formula & symmetry & system & measured & functional & remark & result \\
\hline
Ta2WTiC4 & I-4m2 & (100) surface, 11.0 Å film & - & HSE06 hybrid DFT & - & D(E) averaged from about 0.2 eV below to about 0.2 eV above EF 0.265 states/eV per atom \\
zinc-blende ScN & F-43m & - & - & HSE06 hybrid DFT & - & median optical transition energy 7.414 eV \\
AlV₃Zn₃ & No. 176 & - & - & BLYP & - & D(E) averaged from about 0.4 eV below to about 0.4 eV above EF 0.685 states/eV per atom \\
AtBa₂FO & No. 12 & neutral Ba vacancy (5-fold site), 30-atom cell, from the pure elements & - & DFT (PBEsol) & - & defect formation energy 8.03 eV \\
GeSiTa₂ & No. 25 & neutral Si vacancy, 32-atom cell & - & r2SCAN meta-GGA & - & D(E) averaged from about 0.4 eV below to about 0.4 eV above EF 0.451 states/eV per atom \\
Co₅Fe₂Ni₃ & No. 156 & Mn substitutional on Fe (next to 3 Co, 6 Fe and 3 Ni), 25% Mn & - & DFT (PBEsol) & - & lattice constant a 2.450 Å; c 19.97 Å; average bond length at the dopant site (12 nearest neighbors) 2.422 Å; relative change in mean atomic volume -0.736 % \\
MoPdPt₆ & No. 123 & - & - & r2SCAN+SOC & - & D(E) averaged from about 0.4 eV below to about 0.4 eV above EF 0.955 states/eV per atom \\
Pb₇Se₃Te₄ & No. 1 & neutral Te vacancy (site 1 of 4), 42-atom cell & - & HSE06 hybrid DFT & - & mean radial shift ⟨Δr⟩ of the defect's first neighbours (negative if inward) -0.146 Å; maximum host-atom displacement 0.383 Å \\
Mn₂O₃Ra & No. 12 & Fe substitutional on Mn, 1 in 12 & - & r2SCAN0 & doubtful & theoretical largest energy gap near the Fermi level 3.177 eV \\
Br₃IK₂ & No. 12 & - & - & WC & doubtful & mh* (harmonic average over directions) 2.779 m_e \\
Hg2Zn2SeTe3 & Pm & neutral Hg vacancy (site 4 of 4), 32-atom cell, from the pure elements & - & SOGGA & doubtful: it includes the strain energy of another functional's geometry & defect formation energy 1.38 eV \\
GaP₃Se₄Y₈ & No. 166 & Cl substitutional on Se (site 2 of 2), 1 in 8 & - & r2SCAN meta-GGA & - & energy of substitution 0.81 eV \\
F₁₀NiPd & No. 2 & - & - & HSE06+D3(BJ) & - & highest spin moment of any atom 0.970 Bohr magnetons \\
In₃S₂Se₂ & No. 12 & (110) face, 7.4 Å film & - & r2SCAN+rVV10 & - & workfunction 5.07 eV \\
Al₃Ni₂V & No. 123 & (110) face, 7.8 Å film & - & optB86b-vdW & - & D(E) averaged from about 0.2 eV below to about 0.2 eV above EF 0.666 states/eV per atom \\
Au₆RhZr₂ & No. 12 & (010) face, 3.8 Å film & - & r2SCAN meta-GGA & - & D(E) averaged from about 0.2 eV below to about 0.2 eV above EF 0.383 states/eV per atom \\
Cu₈InNi₄Sn₃ & No. 107 & - & - & HSE06 hybrid DFT & doubtful: it relaxed to a cell whose proportions differ from the given one's by over 8% & D(E) averaged from about 0.4 eV below to about 0.4 eV above EF 0.295 states/eV per atom \\
Au₂Sb & No. 194 & (112̄0) face, 4.2 Å film & - & HSE06 hybrid DFT & doubtful: it includes the strain energy of another functional's geometry & surface energy σ 0.37 J/m² \\
elemental iron & No. 225 & - & Fe (Im-3m): volume = 11.78 Å³/atom (298 K, diffraction) & DFT (PBEsol) & doubtful & volume per atom 9.8 Å³ per atom \\
Ba2CaTeO6 & - & (110) film, about 12 Å thick, with Se for the outermost O & - & SCAN+rVV10 & - & theoretical Eg (direct) 1.425 eV \\
dirhodium trioxide & No. 60 & Se substitutional on O (site 1 of 2), 1 in 24 & undoped Rh2O3 (I, R-3c): band gap = 1.4 eV & HSE06 hybrid DFT & - & theoretical largest energy gap near the Fermi level 2.173 eV; theoretical occupied-unoccupied gap 2.173 eV \\
CuRh₂Zr & No. 225 & neutral Cu vacancy, 32-atom cell, from the pure elements & - & HSE06 hybrid DFT & doubtful: it includes the strain energy of another functional's geometry & defect formation energy 1.65 eV \\
As₂MnNiSr & No. 119 & (100) face, 8.0 Å film & - & r2SCAN meta-GGA & doubtful: it includes the strain energy of another functional's geometry & surface energy σ 1.05 J/m² \\
CuPY & No. 187 & - & - & PET-OMat-S (machine-learned potential) & - & bulk modulus B 104 GPa \\